First-principles data

Ba3OsON4 (P63mc) by r2SCAN meta-GGA => volume 19.0 Å³ per atom
cesium chromium fluoride CsCr<sub>2</sub>F<sub>6</sub> (C2/m, No. 12) by r2SCAN+U => volume 16.0 Å³ per atom
sodium lanthanum vanadium oxide NaLaVO<sub>4</sub> (P4/nmm, No. 129) by r2SCAN meta-GGA => volume 12.8 Å³ per atom
rubidium beryllium phosphide Rb<sub>4</sub>BeP<sub>2</sub> (C2/m, No. 12) by r2SCAN+rVV10 => volume 32.0 Å³ per atom
Co<sub>2</sub>(AsO<sub>4</sub>)F (I4<sub>1</sub>/amd, No. 141) by r2SCAN+U+rVV10 => volume 12.2 Å³ per atom
potassium barium zinc nitride KBa<sub>2</sub>Zn<sub>2</sub>N<sub>3</sub> (I4/mmm, No. 139) by r2SCAN meta-GGA => volume 21.9 Å³ per atom
Ba<sub>2</sub>H<sub>2</sub>Te (I4/mmm, No. 139) by r2SCAN+rVV10 => volume 26.4 Å³ per atom
ThIn (Cmcm) by DFT (PBEsol) => volume 27.4 Å³ per atom [observed: ThIn (Pbcm): volume = 29.22 Å³/atom (diffraction)]
thallium yttrium zirconium sulfide TlYZrS<sub>6</sub> (C2/m, No. 12) by r2SCAN+rVV10 => volume 23.0 Å³ per atom
rhenium iron boride ReFe<sub>3</sub>B<sub>2</sub> (P6/mmm, No. 191) by DFT (PBE) => volume 9.6 Å³ per atom
cesium mercury bromide Cs<sub>3</sub>HgBr<sub>5</sub> (Pnma, No. 62) by r2SCAN+rVV10 => volume 39.9 Å³ per atom [observed: volume = 40.47 Å³/atom (diffraction)]
calcium manganese oxide CaMn<sub>3</sub>O<sub>6</sub> (R3, No. 146) by r2SCAN meta-GGA => volume 10.7 Å³ per atom [observed: CaMn3O6 (P21/c): volume = 10.85 Å³/atom (diffraction)]
akimotoite (MgSiO<sub>3</sub>) by r2SCAN0 => volume 8.6 Å³ per atom [observed: volume = 8.75 Å³/atom (diffraction)]
WReRuGa intermetallic (F-43m, No. 216) by DFT (PBE) => volume 14.8 Å³ per atom
CsZnRh2Te6 (P-31m) by r2SCAN meta-GGA => volume 35.8 Å³ per atom
potassium bismuth oxide KBiO<sub>2</sub> (C2/c, No. 15) by r2SCAN meta-GGA => volume 19.1 Å³ per atom [observed: volume = 18.92 Å³/atom (diffraction)]
MoCoOs2 intermetallic (Cmcm) by r2SCAN meta-GGA => volume 13.4 Å³ per atom
AgPS<sub>3</sub> (C2/m, No. 12) by r2SCAN+D4 => volume 21.2 Å³ per atom [observed: volume = 21.13 Å³/atom (diffraction)]
barium iron gallium sulfide BaFe<sub>3</sub>GaS<sub>7</sub> (P1, No. 1) by r2SCAN meta-GGA => volume 22.6 Å³ per atom
rubidium potassium actinium chloride Rb<sub>2</sub>KAcCl<sub>6</sub> (Fm-3m, No. 225) by r2SCAN+rVV10 => volume 38.1 Å³ per atom
Na<sub>2</sub>ZnSn<sub>5</sub> intermetallic (C2, No. 5) by r2SCAN meta-GGA => volume 28.4 Å³ per atom
cesium copper sulfide CsCu<sub>3</sub>S<sub>2</sub> (P-3m1, No. 164) by DFT (PBE) => volume 28.6 Å³ per atom
rubidium iron chloride (RbFeCl3) (Amm2) by r2SCAN+rVV10 => volume 24.4 Å³ per atom
V<sub>3</sub>Fe intermetallic (Pm-3n, No. 223), spin-paired calculation by r2SCAN meta-GGA => volume 12.3 Å³ per atom
SrPdTeO<sub>6</sub> (P312, No. 149) by r2SCAN+rVV10 => volume 13.9 Å³ per atom
cubic perovskite CsCdBr3 (Pm-3m) by HSEsol => volume 32.7 Å³ per atom [observed: volume = 30.28 Å³/atom (diffraction)]
potassium barium sulfide K<sub>2</sub>Ba<sub>4</sub>S<sub>5</sub> (P-3m1, No. 164) by r2SCAN+rVV10 => volume 32.3 Å³ per atom
UMoTcSb (F-43m) by DFT (PBE) => volume 18.7 Å³ per atom
V2OSe2 (I4/mmm) by r2SCAN+rVV10 => volume 18.1 Å³ per atom
lanthanum uranium oxide LaUO<sub>4</sub> (C2/c, No. 15) by DFT (PBE) => volume 14.7 Å³ per atom
thorium manganese arsenide ThMn<sub>2</sub>As<sub>2</sub> (I4/mmm, No. 139) by r2SCAN meta-GGA => volume 19.4 Å³ per atom
calcium nitride Ca<sub>4</sub>N<sub>5</sub> (Pbam, No. 55) by DFT (PBE) => volume 15.1 Å³ per atom